Calculations on the iridium molybdenum oxide IrMoO5 (Amm2) (+1.2% biaxial strain in the (001) plane) with DFT-LDA yield a cell volume per atom of 12.9 Å³/atom.
With WC, we obtain for ordered Rb0.4K0.6Cl (C2/m) a cell volume per atom of 26.8 Å³/atom.
With PET-MAD-S 1.6 (machine-learned potential), we obtain for Al6InP5As2 (Imm2) a cell volume per atom of 21.9 Å³/atom.
Calculations on face-centered cubic ruthenium metal with r2SCAN meta-GGA yield a cell volume per atom of 13.6 Å³/atom. As measured, Ru (P63/mmc) has a volume of 13.57 Å³/atom (diffraction).
Calculations on ZrOs2 (P63/mmc) (-1.2% biaxial strain in the (0001) plane) with r2SCAN meta-GGA yield a cell volume per atom of 16.5 Å³/atom. Measurements on unstrained ZrOs2 (P63/mmc) find a volume of 16.57 Å³/atom (diffraction).
Calculations on Fe3Co10Pt (P3m1) (+2% biaxial strain in the (0001) plane) with GGA-PBEsol yield a cell volume per atom of 11.3 Å³/atom.
With GGA-PBE, we obtain for Ni2TeCS2 (P2_1) (-0.5% biaxial strain in the (001) plane) a cell volume per atom of 15.8 Å³/atom.
With GFN1-xTB (tight binding), we obtain for beta-Si3N4 (P63/m) (started as P63/m) a cell volume per atom of 11.3 Å³/atom. In experiments on it, the volume is 10.39 Å³/atom (200 K, diffraction).
Calculations on Ag2SeP (R-3m) (at 2.5 GPa) with GGA-PBEsol yield a cell volume per atom of 17.9 Å³/atom.
With GGA-PBEsol, we obtain for the indium gallium nitride In5GaN6 (P3m1) a cell volume per atom of 14.8 Å³/atom.
With SevenNet-l3i5 (machine-learned potential), we obtain for the Pd-Cu compound PdCu2 (P-3m1) a cell volume per atom of 13.3 Å³/atom.
Calculations on SbAl5PAs5 (Cm) with GFN1-xTB (tight binding) yield a cell volume per atom of 20.9 Å³/atom.